Computed values

According to DFT-PBE, BaTiO3 (Amm2) (+1.5% biaxial strain in the (001) plane) has a volume of 13.9 Å³ per atom. When unstrained BaTiO3 (Amm2) is measured, the volume is 12.87 Å³/atom (diffraction). At the SevenNet-l3i5+D3(BJ) (machine-learned potential) level, InAl3As4 (Amm2) (-1.5% biaxial strain in the (010) plane) shows a volume of 23.8 Å³ per atom. According to DFT (LDA), GaCa3 (Fm-3m) has a volume of 27.5 Å³ per atom. At the rSCAN level, half-Heusler NiScSb shows a volume of 18.6 Å³ per atom. According to DFT-PBEsol, Ni2AsBi (P-6m2) (-1.5% biaxial strain in the (0001) plane) has a volume of 16.3 Å³ per atom. According to DFT-PBE, ZrTi3O8 (P-4m2) (-3.6% biaxial strain in the (110) plane) has a volume of 12.0 Å³ per atom. At the DFT-PBE level, La3Ge2N3O4 (Immm) shows a volume of 13.0 Å³ per atom. According to DFT-r2SCAN, CoRuSi4 (R-3m) (at 6 GPa) has a volume of 13.3 Å³ per atom. At the DFT-PBEsol level, α-quartz SiO2 (P3221) (at 1.5 GPa) shows a volume of 12.4 Å³ per atom. Measurements on SiO2 (P3121) at ambient pressure find a volume of 12.56 Å³/atom (diffraction). At the DFT-PBE level, GaSb-I (+3% uniaxial strain along [001]) shows a volume of 30.3 Å³ per atom. According to SevenNet-0 (machine-learned potential), CGe4Si7 (Cm) has a volume of 19.4 Å³ per atom. According to revPBE, Pb3CdS4 (Pmmm) (-1% biaxial strain in the (001) plane) has a volume of 25.9 Å³ per atom. At the DFT-PBE level, Pt4GeSi3 (Pm) shows a volume of 15.8 Å³ per atom. According to DFT-PBEsol, NbSiC2 (P3m1) has a volume of 12.1 Å³ per atom. At the DFT-PBE level, TiZrBa2O6 (P4/mmm) shows a volume of 14.1 Å³ per atom. At the DFT-PBE level, HfTiC2 (P4/mmm) shows a volume of 11.5 Å³ per atom. According to GFN1-xTB (tight binding), WZ InAs (+2.4% biaxial strain in the (11-20) plane) has a volume of 28.8 Å³ per atom. When unstrained InAs (F-43m) is measured, the volume is 27.79 Å³/atom (diffraction). According to optB88-vdW, GeO2 (C2/c) has a volume of 15.0 Å³ per atom. Experimentally, GeO2 (P42/mnm) has a volume of 9.23 Å³/atom (diffraction). At the PET-MAD-S 1.6 (machine-learned potential) level, SnGeSi6 (R3m) shows a volume of 22.1 Å³ per atom. According to RPBE, B2 CoFe (Pm-3m) (-3% uniaxial strain along [110]) has a volume of 11.8 Å³ per atom. In the lab, unstrained CoFe (Pm-3m) shows a volume of 11.66 Å³/atom (diffraction). At the PET-MAD-S 1.6 (machine-learned potential) level, CdSnHg2S4 (Pmmm) shows a volume of 21.6 Å³ per atom. At the DFT-PBEsol level, Ga2SbAs (P3m1) shows a volume of 25.6 Å³ per atom. At the PET-OMAD-S (machine-learned potential) level, MoPbO5 (Amm2) shows a volume of 15.2 Å³ per atom. According to WC, rock-salt TiN (Fm-3m) has a volume of 9.3 Å³ per atom. In the lab, it shows a volume of 9.49 Å³/atom (diffraction). At the DFT-r2SCAN level, alpha-MnAs (P63/mmc) shows a volume of 17.3 Å³ per atom. When MnAs (Pnma) is measured, the volume is 16.73 Å³/atom (diffraction). At the DFT-PBE level, Co16Cr6Si7 (I4/mmm) shows a volume of 11.5 Å³ per atom. According to PET-OMAD-S+D3(BJ) (machine-learned potential), vacancy-ordered double perovskite SnCs2Cl6 (Fm-3m) (-2% biaxial strain in the (001) plane) has a volume of 27.6 Å³ per atom. As measured, unstrained SnCs2Cl6 (Fm-3m) has a volume of 30.97 Å³/atom (diffraction). At the PBEsol+D3 level, vacancy-ordered double perovskite SnCs2Br6 shows a volume of 33.0 Å³ per atom. According to DFT (LDA), SnZrPb2O6 (P4/mmm) has a volume of 13.5 Å³ per atom. According to DFT-PBE, TiNbSnSrO6 (F-43m) (at 7.5 GPa) has a volume of 12.3 Å³ per atom. At the PET-MAD-S 1.6 (machine-learned potential) level, Zn4MgS5 (R3m) (at 16 GPa) shows a volume of 17.2 Å³ per atom. According to SevenNet-0 (machine-learned potential), Sn4Ge2SeTe5 (P3m1) (+1.5% biaxial strain in the (0001) plane) has a volume of 31.1 Å³ per atom.